Simulation summary

CdPb2SSe2 (space group #44) by PET-MAD-S 1.6 (machine-learned potential) → ΔH_f -0.67 eV/atom
CuSrSeF (space group #129), ε_[110] = +1%, uniaxial by HISS → calculated minimum vertical band gap 2.937 eV, elastic strain energy 0.369 meV per atom, uniaxial stress (+ tensile, − compressive) 0.641 GPa; vs measured: CuSrSeF (P4/nmm): optical gap 2.8 eV (at an unstated temperature, by optical transmission, on a film)